Computed values

compound; symmetry; system; observed; theory; remark; result
Mg2Pb3S3Se2; R-3m; -; -; PET-MAD-S 1.6 (machine-learned potential); -; "elastic stiffness coefficient c44 39.39 GPa; polycrystalline Poisson's ratio ν (Hill average) 0.279; speed of sound (longitudinal, polycrystalline) 3.942 km s⁻¹; transverse wave speed cT in a polycrystalline solid 2.183 km s⁻¹; Debye temperature derived from elastic moduli 250.5 K"
HfZrIn; P4/nmm; -3.6% biaxial strain in the (110) plane; -; r²SCAN; -; atomic volume 22.0 A^3/atom
Cs2CaI4; I4/mmm; under biaxial strain of +1.6% in the (001) plane; -; DD-r²SCANH; -; calculated smallest valence-to-conduction band gap at the same k-point 6.419 eV
BaMgCu2; R3m; -; -; WC; -; E_form 0.00 eV per atom
SrZn2P2; P-3m1; -; band gap 1.7 eV (powder, diffuse reflectance); GW (G₀W₀@PBE); -; calculated bandgap 1.39 eV
Zr2SnPtSe8; P3m1; under biaxial strain of +2% in the (0001) plane; -; HSE06+D3(BJ); -; calculated bandgap 0.20 eV
Hf2PtAu; Cmmm; -; -; r²SCAN; -; E_form -0.72 eV per atom
Be4IrGa; F-43m; -; -; MS2; -; atomic volume 9.6 A^3/atom
AgY2; P4/mmm; -; -; HSEsol+SOC; -; density of states N(E) averaged over approximately EF ± 0.2 eV 0.860 states/eV per atom
ZnIn3PTeSe3; P1; -; -; PET-MAD-S 1.6 (machine-learned potential); -; bulk modulus B 34 GPa
In2Al2PAs3; P-4m2; under biaxial strain of +2% in the (110) plane, other dimensions fixed; -; HSE06; -; "mean nearest-neighbour distance 2.536 Å; smallest first-neighbour distance of phosphorus 2.581 Å; largest P–ligand distance in the first coordination shell 2.581 Å"
SbGaSSe2; R3m; -; -; OFR2; doubtful; hole effective mass mh* harmonically averaged over directions 0.985 m_e
Co3NiRu4; Im-3m; -; -; MACE-MPA-0 (machine-learned potential); -; E_form 0.32 eV per atom
ScGaN2; P2/m; -; -; HSE06; -; calculated smallest valence-to-conduction band gap at the same k-point 2.461 eV
beta-C2H2O4; -; under 1 GPa pressure; -; r²SCAN+D3(BJ); -; calculated bandgap 3.66 eV
NiSiO3; R-3; under uniaxial strain of -0.75% in the [0001] direction; -; r²SCAN; without LO-TO splitting; highest-frequency Γ mode without LO–TO splitting 795 cm^-1